DFT results

Within LDA (VWN), CdSnS<sub>2</sub> (space group P3m1) is found to have a computed lowest direct band-gap energy E<sub>dir</sub> of 1.207 eV.
Within MS2, LiInO<sub>2</sub> (space group R-3m) is found to have a computed lowest direct band-gap energy E<sub>dir</sub> of 2.572 eV.
Within rSCAN, SiGe<sub>7</sub> (space group P3m1) is found to have a computed lowest direct band-gap energy E<sub>dir</sub> of 0.368 eV.
stannite CuZn<sub>2</sub>GaS<sub>4</sub> (+2% uniaxial strain along [001]) was studied in DFT (LDA), where its computed lowest direct band-gap energy E<sub>dir</sub> equals 1.215 eV.
1T-SnSe2 (space group P-3m1) was studied in PBE+D3(BJ), where its computed lowest direct band-gap energy E<sub>dir</sub> equals 0.849 eV. When it is measured, the smallest direct gap is 1.62 eV (optical measurement).
ferroelectric LiNbO<sub>3</sub> was studied in DFT-PBE, where its computed lowest direct band-gap energy E<sub>dir</sub> equals 3.559 eV. When it is measured, the smallest direct gap is 4.12 eV (optical absorption).
anatase HfO<sub>2</sub> (-3% biaxial strain in the (001) plane) was studied in DFT-PBE, where its computed lowest direct band-gap energy E<sub>dir</sub> equals 5.035 eV. When unstrained HfO2 (monoclinic, P21/c) is measured, the smallest direct gap is 5.61 eV (powder, 300 K, diffuse reflectance).
KAuF<sub>4</sub> (space group I4/mcm) was studied in HSE06@PBE, where its computed lowest direct band-gap energy E<sub>dir</sub> equals 4.452 eV.
Within DFT-r2SCAN, a two-dimensional crystal of In<sub>2</sub>Ga<sub>2</sub>Se<sub>3</sub>Te (+0.75% biaxial strain in its plane) is found to have a computed lowest direct band-gap energy E<sub>dir</sub> of 1.546 eV.
Within HSE06@PBE, SiGe5N8 (space group Pm) (+1% biaxial strain in the (001) plane) is found to have a computed lowest direct band-gap energy E<sub>dir</sub> of 4.011 eV.
Within PBE+D3, K<sub>2</sub>TeOF<sub>4</sub> (space group Cmcm) (at 3 GPa) is found to have a computed lowest direct band-gap energy E<sub>dir</sub> of 4.676 eV.
TaNbO<sub>5</sub> (space group Cm) was studied in HSE06@PBE, where its computed lowest direct band-gap energy E<sub>dir</sub> equals 4.751 eV.
Within DFT-PBEsol, In<sub>5</sub>AlP<sub>6</sub> (space group P-4m2) is found to have a computed lowest direct band-gap energy E<sub>dir</sub> of 0.887 eV.
PbSrZr<sub>2</sub>O<sub>6</sub> (space group Amm2) was studied in DFT-PBE, where its computed lowest direct band-gap energy E<sub>dir</sub> equals 3.685 eV.
Within PBE+rVV10L, MoSSe (space group P3m1) (+3% biaxial strain in the (0001) plane, other dimensions held) is found to have a computed lowest direct band-gap energy E<sub>dir</sub> of 0.599 eV.
chalcopyrite BeSnAs2 (space group I-42d) (+1% uniaxial strain along [110]) was studied in PBE0@PBE, where its computed lowest direct band-gap energy E<sub>dir</sub> equals 1.930 eV.
Within revPBE, B<sub>6</sub>N<sub>5</sub>P (space group Cm) is found to have a computed lowest direct band-gap energy E<sub>dir</sub> of 2.226 eV.
Within DFT-HSE06, zinc-blende GaP (space group F-43m) is found to have a computed lowest direct band-gap energy E<sub>dir</sub> of 2.943 eV. As measured, GaP (F-43m) has a smallest direct gap of 2.77 eV (298 K, spectroscopic ellipsometry).
Within DFT (LDA), BaCl<sub>2</sub> (space group Pnma) is found to have a computed lowest direct band-gap energy E<sub>dir</sub> of 4.752 eV.
KNbO3 (space group Amm2) (started as Amm2) was studied in BLYP, where its computed lowest direct band-gap energy E<sub>dir</sub> equals 2.924 eV.
Within HSE03, LaCu2InO4 (space group C2/m) (+1% biaxial strain in the (001) plane) is found to have a computed lowest direct band-gap energy E<sub>dir</sub> of 2.077 eV.
Within GW (G₀W₀@LDA), Zn<sub>2</sub>STe (space group P-4m2) is found to have a computed lowest direct band-gap energy E<sub>dir</sub> of 1.682 eV.
Zn<sub>2</sub>Ta<sub>2</sub>O<sub>7</sub> (space group C2/m) was studied in DFT-PBE, where its computed lowest direct band-gap energy E<sub>dir</sub> equals 3.577 eV.
Within HSE06@PBE, rutile-type SiO<sub>2</sub> (+3% uniaxial strain along [100], other dimensions held) is found to have a computed lowest direct band-gap energy E<sub>dir</sub> of 7.107 eV. In the lab, unstrained SiO2 (P42/mnm) shows an optical gap of 8.75 eV (single crystal, 290 K, optical absorption threshold).
Within HSE06@PBE, LiInCl<sub>4</sub> (space group R-3m) is found to have a computed lowest direct band-gap energy E<sub>dir</sub> of 3.755 eV.
Within DFT-r2SCAN, GeSn<sub>5</sub>N<sub>8</sub> (space group I-4) is found to have a computed lowest direct band-gap energy E<sub>dir</sub> of 0.674 eV.
Li<sub>4</sub>Cl<sub>3</sub>Br (space group C2/m) was studied in PBEsol+D3(BJ), where its computed lowest direct band-gap energy E<sub>dir</sub> equals 5.506 eV.
Within PW91, GaBP<sub>2</sub> (space group P3m1) (+1% biaxial strain in the (0001) plane) is found to have a computed lowest direct band-gap energy E<sub>dir</sub> of 0.788 eV.
Tl<sub>2</sub>CdSnTe<sub>4</sub> (space group I-42m) (+0.75% uniaxial strain along [110]) was studied in MS2, where its computed lowest direct band-gap energy E<sub>dir</sub> equals 0.717 eV.
KYSn<sub>2</sub>O<sub>6</sub> (space group Amm2) was studied in HSE06@PBE, where its computed lowest direct band-gap energy E<sub>dir</sub> equals 3.983 eV.
Within GW (G₀W₀@PBE), galena (PbS) (+0.75% biaxial strain in the (001) plane) is found to have a computed lowest direct band-gap energy E<sub>dir</sub> of 0.853 eV. Experimentally, unstrained PbS (rocksalt, Fm-3m) has a smallest direct gap of 0.41 eV (300 K, direct).
Within revPBE, ZnTlGaO4 (space group R3m) is found to have a computed lowest direct band-gap energy E<sub>dir</sub> of 0.522 eV.